Within HSE06+BSE, Ba3B2Sn3O12 (P-62m) (constrained to the Ba3B2Ti3O12 lattice) is found to have an index of refraction n at a wavelength of 589 nm accounting for electron-hole attraction of 1.889.

MgLu2GeO6 (R3) (biaxially strained by +2.4% in the (0001) plane) was studied in HSE06+BSE, where its index of refraction n at a wavelength of 589 nm accounting for electron-hole attraction equals 2.072.

Within G0W0+BSE, ordered Ge0.5Si0.5O2 (I4_1md) (+2% uniaxial deformation along [110]) is found to have an index of refraction n at a wavelength of 589 nm accounting for electron-hole attraction of 1.905.

Within HSE06+BSE, ordered Ga0.75Al0.25N (I-42m) (-3% uniaxial deformation along [001]) is found to have an index of refraction n at a wavelength of 589 nm accounting for electron-hole attraction of 2.344.

Within HSE06+BSE, rock-salt barium oxide (biaxially strained by -1.2% in the (001) plane) is found to have an index of refraction n at a wavelength of 589 nm accounting for electron-hole attraction of 2.165. When unstrained BaO (cubic, Fm-3m) is measured, the refractive index is 1.9841 (single crystal, at 589 nm, 298 K).

ordered Ga0.25Al0.75N (P-43m) ((111) biaxial strain, ε_∥ = +1.5%, ε_⊥ = 0) was studied in HSE06+BSE, where its index of refraction n at a wavelength of 589 nm accounting for electron-hole attraction equals 2.288.

cadmium hafnate (Cmcm) was studied in HSE06+BSE, where its index of refraction n at a wavelength of 589 nm accounting for electron-hole attraction equals 2.207.

Within G0W0+BSE, Sr3SSe2 (Immm) is found to have an index of refraction n at a wavelength of 589 nm accounting for electron-hole attraction of 2.288.

zinc-blende beryllium sulfide (biaxially strained by -2% in the (110) plane) was studied in G0W0+BSE, where its index of refraction n at a wavelength of 589 nm accounting for electron-hole attraction equals 2.472.

chalcopyrite silver aluminum sulfide (I-42d) (+2% uniaxial deformation along [001]) was studied in HSE06+BSE, where its index of refraction n at a wavelength of 589 nm accounting for electron-hole attraction equals 2.518. Experiment gives unstrained AgAlS2 (chalcopyrite, I-42d) a refractive index of 2.3.

Within HSE06+BSE, chalcopyrite copper aluminum disulfide is found to have an index of refraction n at a wavelength of 589 nm accounting for electron-hole attraction of 2.577. Experimentally, CuAlS2 (I-42d) has a refractive index of 2.4 (chalcopyrite).

CN (Pnnm) was studied in HSE06+BSE, where its index of refraction n at a wavelength of 589 nm accounting for electron-hole attraction equals 2.298. When CN (Pbca) is measured, the refractive index is 1.462 (film, at 670 nm, 100 K, two-laser interferometry).

Within HSE06+BSE, aluminum nitride (R3m) (-0.8% uniaxial deformation along [0001]) is found to have an index of refraction n at a wavelength of 589 nm accounting for electron-hole attraction of 2.167. In experiments on unstrained AlN (P63mc), the refractive index is 2.15 (at 413.3 nm).

rhombohedral lanthanum gallate was studied in HSE06+BSE, where its index of refraction n at a wavelength of 589 nm accounting for electron-hole attraction equals 2.180.

NbSbP2O10 (P4mm) (biaxially strained by +0.8% in the (001) plane) was studied in HSE06+BSE, where its index of refraction n at a wavelength of 589 nm accounting for electron-hole attraction equals 1.968.

Within HSE06+BSE, MgAl2GeO6 (R3) is found to have an index of refraction n at a wavelength of 589 nm accounting for electron-hole attraction of 1.885.

Within HSE06+BSE, silver aluminate (P6_3/mmc) is found to have an index of refraction n at a wavelength of 589 nm accounting for electron-hole attraction of 2.483.

LaSbAs2O8 (I-4) was studied in HSE06+BSE, where its index of refraction n at a wavelength of 589 nm accounting for electron-hole attraction equals 2.223.

Within HSE06+BSE, MgLuAlO4 (Imma) (-1% uniaxial deformation along [010]) is found to have an index of refraction n at a wavelength of 589 nm accounting for electron-hole attraction of 1.903.

Within G0W0+BSE, RbScSe2 (P-3m1) (constrained to the KScSe2 lattice) is found to have an index of refraction n at a wavelength of 589 nm accounting for electron-hole attraction of 2.514.

Within HSE06+BSE, Mg3SSe2 (Immm) is found to have an index of refraction n at a wavelength of 589 nm accounting for electron-hole attraction of 2.672.

LaH2I (P-3m1) (+1.8% shear strain between [11-20] and [0001]) was studied in HSE06+BSE, where its index of refraction n at a wavelength of 589 nm accounting for electron-hole attraction equals 2.562.

AgScS2 (P3m1) was studied in HSE06+BSE, where its index of refraction n at a wavelength of 589 nm accounting for electron-hole attraction equals 3.063.

LaBiAl2O6 (I4mm) was studied in G0W0+BSE, where its index of refraction n at a wavelength of 589 nm accounting for electron-hole attraction equals 2.277.

Within HSE06+BSE, Na2SrS2 (P-3m1) is found to have an index of refraction n at a wavelength of 589 nm accounting for electron-hole attraction of 2.285.

Within HSE06+BSE, CuAu-ordered Ga0.5Al0.5N (P-4m2) (pressure: 10 GPa) is found to have an index of refraction n at a wavelength of 589 nm accounting for electron-hole attraction of 2.353.

scandium tantalate (I4_1md) (constrained to the IrTaO4 lattice) was studied in G0W0+BSE, where its index of refraction n at a wavelength of 589 nm accounting for electron-hole attraction equals 2.234.

Within HSE06+BSE, ordered Sc0.5In0.5N (Pmmn) is found to have an index of refraction n at a wavelength of 589 nm accounting for electron-hole attraction of 3.020.

zirconium germanate (I4_1md) (constrained to the ZrPbO4 lattice) was studied in G0W0+BSE, where its index of refraction n at a wavelength of 589 nm accounting for electron-hole attraction equals 2.304.

MgSnO2 (I4mm) (biaxially strained by +0.5% in the (100) plane) was studied in HSE06+BSE, where its index of refraction n at a wavelength of 589 nm accounting for electron-hole attraction equals 2.344.

Within HSE06+BSE, B5N4P (I-4) (+0.8% uniaxial deformation along [001]) is found to have an index of refraction n at a wavelength of 589 nm accounting for electron-hole attraction of 2.402.

ordered Sc0.25Al0.75N (Amm2) (biaxially strained by -1% in the (010) plane) was studied in G0W0+BSE, where its index of refraction n at a wavelength of 589 nm accounting for electron-hole attraction equals 2.336.